compound	space group	system	theory	remark	volume per atom [Å³/atom]	experiment
F8HgSr3	Pm-3m	-	PET-OMAD-S (machine-learned potential)	-	15.5	-
Ga2SiTe	I-42d	-2% uniaxial strain along [001]	PBEsol	-	25.3	-
Mg2RuGa3	R-3m	-1% biaxial strain in the (0001) plane	SevenNet-l3i5 (machine-learned potential)	-	16.6	-
Bi3SbTe6	Cm	-	PET-OMAD-S+D3(BJ) (machine-learned potential)	-	31.5	-
CoFe2	I4/mmm	-	AM05	-	11.0	-
ClFH4Mg2Rb2	I4/mmm	-	SG4	-	15.8	-
AsCdP3Si2Zn	P1	-	PET-OMAD-S (machine-learned potential)	-	20.4	-
BaPt3O6	Cmmm	-	PBEsol	-	12.8	-
BiCdP	I212121	-	HSE06	-	27.7	-
Ag2Ca2SrZn	C2/m	-	PBEsol	-	25.4	-
Ba2H2Se	I4/mmm	(100) in-plane biaxial strain of -0.5%	r2SCAN+D3(BJ)	-	23.7	-
BaPPt3	P4mm	-	HSE06	doubtful: it relaxed to a cell whose proportions differ from the given one's by over 8%	19.6	-
ordered Sn0.9Si0.1	R3m	-	r2SCAN	-	33.7	-
Cl4K2NaRb	P2/m	-	PET-MAD-S 1.6 (machine-learned potential)	-	30.1	-
disilver trioxide	Fdd2	-	PBEsol	-	12.4	volume = 12.36 Å³/atom (diffraction)
O8SnTi3	C222	-	r2SCAN	-	12.0	-
Al2InP3	Imm2	-	SevenNet-0 (machine-learned potential)	-	22.5	-
Sc2AlN3	Immm	at 2 GPa	PBEsol	-	10.2	-
ordered GdP0.75Sb0.25	Cmmm	-	HSE06	-	25.3	-
CGaNbZr	P-3m1	-	SG4	-	15.3	-
InTiZnGa	Pmmm	-	HSE06	-	16.8	-
InIr5	P-62m	-	revTPSS	-	15.0	-
ZnAsS3	C2/m	+0.5% biaxial strain in the (001) plane	HSE06+D3	-	21.2	-
K2Mg2Si2O7	P-31m	-	SCAN	-	11.2	-
FeB-type HfSi	Pnma	+1.5% biaxial strain in the (100) plane	HSE06	-	17.3	unstrained HfSi (Pnma): volume = 16.97 Å³/atom (diffraction)
ordered Sn0.5Ge2.5N4	F-43m	(001) in-plane biaxial strain of +0.8%	PBEsol	-	10.6	-
OSbSe	I4/mmm	-	SevenNet-0 (machine-learned potential)	-	19.6	-
ZrTiVSi6	Cm	-	r2SCAN	-	14.4	-
MnV2	I41/amd	-	PBEsol	-	12.7	-
CaPbSe2	Cmmm	-	MS-PBEl	-	28.5	-
TaWMo2P4	Pmm2	-	r2SCAN+D3(BJ)-ATM	-	14.6	-
H6RuSr2	Fm-3m	-	PET-OMAD-S (machine-learned potential)	-	11.8	volume = 12.19 Å³/atom (diffraction)